Calculated properties

SiC (silicon carbide) (P3m1) / rev-vdW-DF2 / density of states within about 0.2 eV of the Fermi level 0.261 states/eV per atom
rhombohedral antimony (R-3m), +1.5% uniaxial strain along [11-20] / DFT (LDA) (remark: doubtful) / density of states within about 0.2 eV of the Fermi level 0.063 states/eV per atom
ZrS (P4/nmm), +2% biaxial strain in the (100) plane / MS2 / density of states within about 0.2 eV of the Fermi level 0.629 states/eV per atom / mean Fermi velocity 4.742 10⁵ m/s / energy relative to the unstrained cell 5.595 meV/atom / mean in-plane stress, positive in tension 2.481 GPa
Co3Al5 (Pm), +2% biaxial strain in the (001) plane / DFT-PBEsol / density of states within about 0.2 eV of the Fermi level 0.693 states/eV per atom / energy relative to the unstrained cell 9.215 meV/atom / mean in-plane stress, positive in tension 5.641 GPa
ordered W0.5Mo0.5Sb (P-6m2), +1.6% biaxial strain in the (10-10) plane / AM05 / density of states within about 0.2 eV of the Fermi level 0.575 states/eV per atom / mean Fermi velocity 4.673 10⁵ m/s
PdNiGe (P4/nmm) / DFT-PBE / density of states within about 0.2 eV of the Fermi level 0.178 states/eV per atom
PbGe2C (P3m1), at 6 GPa / r2SCAN+rVV10 / density of states within about 0.2 eV of the Fermi level 0.403 states/eV per atom / mean Fermi velocity 8.166 10⁵ m/s
Al3Cu (I4/mmm) / DFT-PBE / density of states within about 0.2 eV of the Fermi level 0.343 states/eV per atom / mean Fermi velocity 12.79 10⁵ m/s / Drude plasma energy (mean over directions) 10.29 eV / Drude plasma energy (in the basal plane) 10.45 eV / Drude plasma energy (along c) 9.976 eV / resistivity times mean free path, ρλ (mean over directions) 6.359 10⁻¹⁶ Ω m²
In2CeAs2 (P-3m1) / DFT (r2SCAN) (remark: doubtful) / density of states within about 0.2 eV of the Fermi level 1.505 states/eV per atom
rock-salt tantalum nitride / DFT-PBE / density of states within about 0.2 eV of the Fermi level 0.422 states/eV per atom / mean Fermi velocity 9.460 10⁵ m/s
Ir2Cu3Al3 (C2/m) / vdW-DF-cx / density of states within about 0.2 eV of the Fermi level 0.326 states/eV per atom
Nb2SSe3 (P3m1) / vdW-DF-cx / density of states within about 0.2 eV of the Fermi level 0.933 states/eV per atom
Sr2ZrRuO6 (I4/m), -4.5% biaxial strain in the (001) plane, other dimensions held / DFT-PBEsol (remark: doubtful: the average over energy may be far from the value at the Fermi level itself, and can even change the other way) / density of states within about 0.2 eV of the Fermi level 0.266 states/eV per atom
Ti3Co3GeSi2 (P-6) / revTPSS / density of states within about 0.2 eV of the Fermi level 0.719 states/eV per atom
Ga2NP (R-3m) / DFT-PBEsol / density of states within about 0.2 eV of the Fermi level 0.275 states/eV per atom / mean Fermi velocity 8.810 10⁵ m/s
ordered Nb0.5Ta0.5Mo (Fm-3m), on the lattice of NbWMo2 / DFT-PBE / density of states within about 0.2 eV of the Fermi level 0.585 states/eV per atom / mean Fermi velocity 8.030 10⁵ m/s
AuCuCd2Pb2 (F222) / AM05 (remark: doubtful) / density of states within about 0.2 eV of the Fermi level 0.343 states/eV per atom
cubic SrVO3 (Pm-3m), +1% biaxial strain in the (111) plane / DFT-PBEsol / density of states within about 0.2 eV of the Fermi level 0.317 states/eV per atom / largest spin moment on one atom 0.000 μB / energy relative to the unstrained cell 2.644 meV/atom / mean in-plane stress, positive in tension 3.892 GPa / spin polarisation near the Fermi level 4.14 %
TaMoTe4, 2D form / DFT-PBEsol / density of states within about 0.2 eV of the Fermi level 0.729 states/eV per atom
high-temperature hexagonal CsCuCl3 (P63/mmc), at 3 GPa / DFT (LDA) (remark: doubtful: the smearing may have much effect on the result) / density of states within about 0.2 eV of the Fermi level 0.851 states/eV per atom / spin polarisation near the Fermi level -57.34 % / largest spin moment on one atom 0.407 μB; vs experimental value: CsCuCl3 (phase not stated) at ambient pressure: ordered moment = 0.58 μB (for Cu, 4.2 K, neutron diffraction)
Ni4AuCuSn2 (R-3m) / DFT (LDA) / density of states within about 0.2 eV of the Fermi level 0.504 states/eV per atom
CuSnO2, 2D form, +1.6% biaxial strain in its plane / DFT-PBE / density of states within about 0.2 eV of the Fermi level 0.266 states/eV per atom
ordered Zr0.5Ti0.5Si (Pmmm) / DFT (r2SCAN) (remark: doubtful: the k-mesh, or the interpolation on it, may be too coarse) / density of states within about 0.2 eV of the Fermi level 0.451 states/eV per atom / mean Fermi velocity 5.117 10⁵ m/s
HfWSbP (Imm2), +2.4% biaxial strain in the (001) plane, other dimensions held / DFT-PBEsol (remark: doubtful) / density of states within about 0.2 eV of the Fermi level 0.170 states/eV per atom / mean Fermi velocity 3.674 10⁵ m/s
PdNiGeSi (Pmn21) / revPBE / density of states within about 0.2 eV of the Fermi level 0.331 states/eV per atom
ZnCu2SnO4 (P4mm) / vdW-DF-C09 (remark: doubtful) / density of states within about 0.2 eV of the Fermi level 0.295 states/eV per atom
Ba2TiTaO6 (P4/mmm), +2.4% uniaxial strain along [001], other dimensions held / DFT-PBEsol / density of states within about 0.2 eV of the Fermi level 0.232 states/eV per atom / energy relative to the unstrained cell 6.442 meV/atom / uniaxial stress, positive in tension 6.660 GPa
AgAu2Sn (F-43m) / DFT-PBEsol / density of states within about 0.2 eV of the Fermi level 0.266 states/eV per atom / mean Fermi velocity 9.355 10⁵ m/s
IrPtSi2 (P21/m), +1.5% biaxial strain in the (100) plane, other dimensions held / RPBE / density of states within about 0.2 eV of the Fermi level 0.139 states/eV per atom
ordered Ba0.5Ca0.5VO3 (P4/mmm) / DFT-PBE / density of states within about 0.2 eV of the Fermi level 0.335 states/eV per atom / spin polarisation near the Fermi level 10.04 %
MnAu2 (I4/mmm), at 15 GPa / DFT-PBE / density of states within about 0.2 eV of the Fermi level 0.298 states/eV per atom / mean Fermi velocity 8.176 10⁵ m/s / spin polarisation near the Fermi level 0.12 % / largest spin moment on one atom 3.749 μB / Drude plasma energy (mean over directions) 6.580 eV / Drude plasma energy (in the basal plane) 6.713 eV; vs experimental value: MnAu2 (I4/mmm) at ambient pressure: ordered moment = 3.5 μB (for Mn)
LuZr (Cm), -1.6% uniaxial strain along [010] / DFT-PBEsol / density of states within about 0.2 eV of the Fermi level 1.220 states/eV per atom / energy relative to the unstrained cell 2.371 meV/atom / uniaxial stress, positive in tension -1.844 GPa